Simulation summary

| crystal | space group | case | observed | method | calculated direct band gap [eV] |
|---|---|---|---|---|---|
| copper(I) tetracyanoborate | P4̄3m, No. 215 | - | - | evGW0@PBEsol | 5.911 |
| Ga₃Al₂P₅ | Imm2, No. 44 | with the lattice vectors of Ga₃Al₂As₅ | - | DD-RSH-CAM | 2.275 |
| Li₂NaAuO | P4/mmm, No. 123 | - | - | HSE06 hybrid DFT | 1.987 |
| MgZnO₂ | R3m, No. 160 | +2% equibiaxial strain in (0001) | MgZnO2 (alloy, P63mc): band gap 4.5 eV (film) | DFT-LDA | 1.701 |
| Bi4S4I3Cl | Cm | on the lattice of Bi4Se4I3Cl | - | SCAN0 | 3.182 |
| GaB₂N₂P | I4̄m2, No. 119 | - | - | M08-HX | 4.629 |
| NiAs-type magnesium telluride | P6₃/mmc, No. 194 | - | MgTe (F-43m): band gap 3.5 eV (quoted in the Experimental column of Table 1) | DFT (PBEsol) | 1.950 |
| Hf₃ZrSe₈ | C2/m, No. 12 | - | - | r2SCAN meta-GGA | 0.339 |
| GaScAl2N4 | Cm | - | - | DFT-LDA | 2.022 |
| Ag₂HgSiS₃Se | Cm, No. 8 | - | - | HSE06 hybrid DFT | 1.539 |
| Al₃BP₃As | Pmm2, No. 25 | -0.75% equibiaxial strain in (001) | - | HSE06 hybrid DFT | 1.527 |
| RbCsAuBi | Ama2 | - | - | DFT (PBEsol) | 0.885 |